Computed values

We ran r2SCAN on a two-dimensional structure of gallium(II) telluride (+3% in-plane biaxial strain) and found that its lowest zone-center optical phonon frequency (negative if imaginary) is 46.31 cm^-1. We ran rVV10 on orthorhombic AlBAs2 in #38 and found that its ΔEf is 0.4 eV atom⁻¹. When WMoTe4 in P3m1 is calculated with PET-OMAD-S (machine-learned potential) (remark: doubtful: it includes the strain energy of another functional's geometry), the energy per atom referenced to the P-3m1 atomic arrangement is -0.067 meV atom⁻¹. When Nb3MoN4 in Pmm2 (+4.5% uniaxial strain along [010]) is calculated with r2SCAN, the cell volume per atom is 11 Å3/atom. When W5Mo in Cmmm is calculated with PET-OMat-S (machine-learned potential), the cell volume per atom is 16 Å3/atom. When Os2Si3 in Pbcn (+3% biaxial strain in the (001) plane) is calculated with PBE0@PBE, the computed Eg is 2.5 eV. Experimentally, unstrained Os2Si3 (Pbcn) has a band gap of 2.3 eV (direct, approximate). We ran PBE on indium(III) nitride (remark: doubtful) and found that its Hill-averaged shear modulus GH is 51.57 GPa, its Young's modulus (Voigt–Reuss–Hill average) is 135.5 GPa, its elastic constant C11 is 197.3 GPa, its elastic constant C12 is 94.30 GPa, its elastic constant C13 is 75.84 GPa and its elastic constant C33 is 204.7 GPa. In experiments on InN (P63mc), the C12 is 104 GPa (wurtzite, 300 K). In experiments on InN (P63mc), the C11 is 225 GPa (film, grazing-incidence inelastic x-ray scattering), the C13 is 108 GPa (film, grazing-incidence inelastic x-ray scattering) and the C33 is 265 GPa (film, grazing-incidence inelastic x-ray scattering). When monoclinic Pd4SiGe3 in #6 is calculated with r2SCAN, the cell volume per atom is 16 Å3/atom. When fluorite-type cobalt disilicide is calculated with PBE, the electronic density of states near the Fermi level (within about 0.2 eV) is 0.349 states/eV per atom and the Fermi-surface average of vF is 7.429 10⁵ m/s. We ran r2SCAN on rock-salt chromium monotelluride and found that its elastic constant C12 is 27.65 GPa, its elastic constant C44 is 24.14 GPa, its maximum local spin moment is 3.952 Bohr magnetons, its VRH Poisson's ratio is 0.277, its longitudinal acoustic velocity (polycrystalline average) is 4.178 km s⁻¹ and its shear sound speed (polycrystalline) is 2.321 km s⁻¹. In experiments on CrTe (NiAs type, P63/mmc), the ordered moment is 2.45 μB (for Cr). We ran PBE on GeSi2N4 in R3m (-2.4% uniaxial strain along [1-100]) and found that its avg. transverse strain εT is 0.448 %. We ran PBE on Sc4InN5 in I4/m (-0.8% biaxial strain in the (100) plane) and found that its energy difference ΔE with respect to the unstrained lattice is 1.994 meV atom⁻¹ and its mean in-plane stress σ∥ (positive = tensile) is -3.224 GPa. We ran PBEsol on tetragonal GeSc2Se2Te2 in #119 (uniaxial [100] strain of +3%, laterally clamped) and found that its computed Eg is 0.1 eV. When trigonal CrCuSeTe in #156 (uniaxially strained by -0.8% along [0001]) is calculated with PBEsol, the cell volume per atom is 19 Å3/atom. When orthorhombic lead scandium niobate in #25 is calculated with PBE (remark: doubtful), the average electron effective mass is 0.81 m_0. When a sheet of ZrPtS2Se2 (+0.8% biaxial strain in its plane) is calculated with r2SCAN, the computed Eg is 0.9 eV. We ran PBEsol on hexagonal ZrTiN2 in #187 and found that its electronic density of states near the Fermi level (within about 0.2 eV) is 0.273 states/eV per atom. We ran PBE on CdSnAsBi in R3m (on the lattice of CdSnSbBi) (remark: doubtful) and found that its electronic density of states near the Fermi level (within about 0.2 eV) is 0.091 states/eV per atom. When monoclinic Ti3NbNi2Al6 in #10 is calculated with PET-OMat-S (machine-learned potential), the Hill-averaged shear modulus GH is 56.36 GPa and the Young's modulus (Voigt–Reuss–Hill average) is 147.2 GPa. We ran r2SCAN+rVV10 on Ge4SSeTe2 in Pm (-1.6% biaxial strain in the (001) plane) and found that its cell volume per atom is 25 Å3/atom. When copper is calculated with PBE, the cell volume per atom is 12 Å3/atom. Measurements on Cu (Fm-3m) find a volume of 11.79 Å³/atom (293 K, diffraction). We ran SCAN on half-Heusler titanium nickel tin in #216 and found that its cell volume per atom is 17 Å3/atom. In experiments on it, the volume is 17.44 Å³/atom (diffraction). We ran MACE-MPA-0 (machine-learned potential) on tetragonal Au2Cu2InSn in #107 and found that its ΔEf is -0.1 eV atom⁻¹. We ran PBE on hcp Ir in P63/mmc (+3% biaxial strain in the (11-20) plane) and found that its relative change in the (11-20) interplanar spacing is -1.806 %.